DFT results

Sb2SSe2 (R3m) | DFT-LDA (remark: doubtful: it includes the strain energy of another functional's geometry) | E_form: -0.26 eV atom⁻¹
InCu2Lu2 (101) surface (P4/mbm), 9.8 Å film | DFT (PBEsol) | work function: 3.38 eV
perovskite FeSrO3, substitutional Rh impurity at the Sr site, 1 in 7 | DFT (PBEsol) | mean density of states in a window of roughly ±0.4 eV centred on EF: 0.305 states/eV per atom | spin polarization near the Fermi level: -34.72 % | cell spin magnetic moment: 23 μ_B | largest on-site spin moment: 2.683 μ_B
Zn2La13 (P-1), neutral La vacancy (site 1 of 7), 30-atom cell | r2SCAN meta-GGA | mean density of states in a window of roughly ±0.4 eV centred on EF: 1.333 states/eV per atom
HgNa2K2As2 (R-3m) | DFT (PBEsol) | computed band gap Eg: 0.70 eV
Ni7Zn3 (C2/m), (010) surface, 7.2 Å film | SevenNet-0 (machine-learned potential) | surface energy γ: 1.71 J m-2
B20 RuGe (P213), substitutional Be impurity at the Ru site, 6.25% Be | HSE06 hybrid DFT | computed largest Eg near the Fermi energy: 0.563 eV | computed energy of the lowest unoccupied state relative to the highest occupied state: 0.563 eV; vs observed: undoped RuGe (B20 cubic, P213): band gap 0.15 eV (ceramic, electrical resistivity)
ZnCaBaTe3 (Cmcm), neutral Ba-on-Ca antisite defect, 36-atom cell, from the pure elements | r2SCAN meta-GGA | defect formation energy: 0.10 eV